Crystal  Space group  System  Functional  Remark  Result  measured
Zr3Pt3Sb4  I-43d  -  DFT-r2SCAN  -  ΔE_f -0.91 eV atom⁻¹  -
SrCaPb  Pnma  -  DFT-r2SCAN  -  ρ 5.20 g/cm3; formation energy ΔE_cp relative to the most competing phases -34 meV atom⁻¹; cohesive energy (E_coh) 3.00 eV atom⁻¹  -
Ba24Bi15NbO64  R3m  -  DFT-r2SCAN  -  ΔE_f -1.99 eV atom⁻¹  -
K5CuAs2  P63/mmc  -  r²SCAN+rVV10  -  atomic volume 32.6 Å³/atom  volume = 29.38 Å³/atom (diffraction)
Th2ScGa2  P4/mbm  (211) face  DFT-r2SCAN  -  specific surface energy 1.38 J m-2  -
Sr2SeS  R-3m  (10-14) face  r²SCAN+rVV10  -  VBM depth below vacuum 4.71 eV  -
NaSbSe2  R-3m  -  DFT-r2SCAN  -  ΔE_f -0.72 eV atom⁻¹  -
Cu2InAlSe3S  P1  -  the study of doping limits (r²SCAN, against HSE06's band edges)  -  upper limit of the Fermi level under n-type doping, measured down from the CBM 0.40 eV; p-type doping limit above the VBM -0.12 eV  -
LaCu  Pnma  (101) surface  DFT-r2SCAN  on (101), N next to La, H to Cu and La  r2SCAN activation energy for dissociation of adsorbed NH3 0.63 eV; E_ads(dissociated NH3, adjacent fragments, r2SCAN) -1.96 eV; E_TS for NH3 dissociation in r2SCAN -0.085 eV  -
SrGaSbO5  C2/c  (100) face  DFT-r2SCAN  -  VBM depth below vacuum 6.01 eV  -
CuZn2InSe4  I-4  (102) surface  r²SCAN+rVV10  -  specific surface energy 0.57 J m-2  -
HfZr2Ir  I-42m  -  DFT-r2SCAN  the magnetic order is undecided  maximum local magnetic moment 0.14 μB; magnetic polarization J 0.04 T; absolute DOS spin polarization at E_F 6 %; energy gain of the FM state over the most stable alternative spin configuration 2 meV per magnetic atom  -
NaErGeO4  Pnma  -  DFT-r2SCAN  -  modulus of rigidity (G) 52 GPa; elastic modulus 133 GPa  -
Co3Pd  P63/mmc  (10-10) surface  DFT-r2SCAN  -  specific surface energy 1.91 J m-2  -
Na4WO5  P-1  (1-11) face  band alignment in G0W0 (on r²SCAN's bands)  about 1.0 eV less on a face of like energy  ionization energy (G0W0) 6.36 eV; G0W0 electron affinity of the most stable surface 0.38 eV  -
SnSe2  I4/mcm  -  r²SCAN+rVV10  -  ρ 6.04 g/cm3; formation energy ΔE_cp relative to the most competing phases 212 meV atom⁻¹; cohesive energy (E_coh) 3.19 eV atom⁻¹; density of states at the Fermi level 0.05 per eV per atom  SnSe2 (P-3m1): cohesive energy = 3.03 eV per atom (heats of formation); SnSe2 (trigonal, P-3m1): density = 6.01 g/cm³